Calculations on CoCu [P-6m2] (-1.6% biaxial strain in the (10-10) plane) with MEAM (force field) yield an energy relative to the unstrained cell of 5.595 meV/atom and a mean in-plane stress, positive in tension of -4.936 GPa.

Calculations on ordered Ba0.5Sr0.5ZrO3 [Fm-3m] with LDA (remark: without LO-TO splitting) yield a highest zone-center phonon frequency of 844 cm-1.

With HSE06@PBE, we obtain for ordered PbS0.125Se0.375Te0.5 [C2/m] a calculated smallest direct gap of 0.773 eV.

Calculations on MgO [P42/mnm] with PBE yield a volume of 12.7 Å³/atom. In the lab, MgO (Fm-3m) shows a volume of 9.34 Å³/atom (296 K, diffraction).

Calculations on ordered In0.25Ga0.75N [P63mc] (+2.25% shear, axes [1-100] and [0001]) with PBEsol (remark: without LO-TO splitting) yield a highest zone-center phonon frequency of 661 cm-1.

With PBE0, we obtain for alpha-In2CdSe4 (-2.4% axial strain in the [100] direction) a calculated smallest direct gap of 2.467 eV. Experiment gives unstrained In2CdSe4 (P-42m) a smallest direct gap of 1.72 eV (photocurrent spectral response in a photoelectrochemical cell).

With PBEsol, we obtain for Al2GaScS6 [R3] a volume of 18.2 Å³/atom.

With PET-OMat-S (machine-learned potential), we obtain for Nb2TaC3 [Immm] (remark: without LO-TO splitting) a highest zone-center phonon frequency of 609 cm-1.

With LDA, we obtain for an atomically thin sheet of TiPS4 (in the CrPS4 lattice) a density of states within about 0.2 eV of the Fermi level of 0.404 states/eV per atom, a spin polarisation near the Fermi level of -0.21 % and a largest spin moment on one atom of 0.418 μB.

Calculations on LiFeF4 [Cmmm] with PBE (remark: not the ground state) yield a lattice constant a of 6.468 Å, a lattice constant b of 6.888 Å, a lattice constant c of 3.078 Å, a density of 3.360 g/cm³ and a mean distance to the nearest neighbour of 1.961 Å.

Calculations on RuGe2 [Cmce] with BLYP yield a volume of 17.7 Å³/atom.

Calculations on Sc2MnRh5C2 [P4/mbm] with PBE yield a volume of 13.2 Å³/atom.